La2 S1 Se2 (P-3m1)
functional: r²SCAN
conduction-band effective mass: 0.59 mₑ

c-BP
functional: PBEsol
conduction-band effective mass: 0.31 mₑ
experiment: electron mass 0.67 m_e (zincblende, 300 K)

Na2 Te1 (Fm-3m)
functional: r²SCAN
conduction-band effective mass: 0.24 mₑ

rock salt CsF (Fm-3m)
functional: GLLB-SC
conduction-band effective mass: 0.44 mₑ

AgBiS2 (R-3m)
functional: LDA
remark: doubtful: the gap is so narrow that the bands may be inverted
conduction-band effective mass: 0.26 mₑ

c-BN
functional: LDA
conduction-band effective mass: 0.38 mₑ

zinc blende AlAs (F-43m), -2% axial strain in the [111] direction
functional: PBE
conduction-band effective mass: 0.32 mₑ
experiment: unstrained AlAs (F-43m): electron mass 0.71 m_e (density-of-states, X minimum)

Hf1 Ni4 Sn4 Zr3 (P-43m)
functional: PBEsol
conduction-band effective mass: 0.52 mₑ

zinc-blende GaP (F-43m), -1.2% biaxial strain in the (001) plane
functional: PBE+D3(BJ)
conduction-band effective mass: 0.31 mₑ
experiment: unstrained GaP (zincblende, F-43m): electron mass 0.35 m_e (X minimum)

Ge1 O4 Si1 (I-4)
functional: PBE
conduction-band effective mass: 0.55 mₑ

γ-CuI (F-43m)
functional: LDA
conduction-band effective mass: 0.14 mₑ
experiment: electron mass 0.3 m_e (quoted handbook value)

rock salt MgS, -1% (001) biaxial strain
functional: MS2
conduction-band effective mass: 0.35 mₑ

B1 P1 Se4 (I-4)
functional: PBE
conduction-band effective mass: 1.02 mₑ

HgZnTe2 (P3m1)
functional: rSCAN
conduction-band effective mass: 0.05 mₑ

As1 B2 Sb1 (P-4m2)
functional: PBEsol
remark: doubtful
conduction-band effective mass: 0.31 mₑ

B2 N1 P1 (P-4m2), -0.5% (001) biaxial strain
functional: MS2
conduction-band effective mass: 0.35 mₑ

alpha-AlH3, at p = 5 GPa
functional: PBEsol
conduction-band effective mass: 0.33 mₑ

TiNiSi (F-43m)
functional: MS2
conduction-band effective mass: 0.85 mₑ

antifluorite Li2S (Fm-3m)
functional: r²SCAN
conduction-band effective mass: 0.39 mₑ

Na3As-type Li3P, +1% (11-20) biaxial strain
functional: r²SCAN
conduction-band effective mass: 0.31 mₑ

wurtzite ZnS
functional: revPBE+D3(BJ)
conduction-band effective mass: 0.18 mₑ
experiment: electron mass 0.28 m_e (experimental value quoted from Madelung's 1992 compilation)

2H-SiGe, -1.6% (0001) biaxial strain
functional: r²SCAN
conduction-band effective mass: 0.26 mₑ

2H-CuGaO2
functional: rSCAN
conduction-band effective mass: 0.48 mₑ

C1 Ca1 N2 (R-3m), +0.8% (0001) biaxial strain
functional: PBEsol
conduction-band effective mass: 0.61 mₑ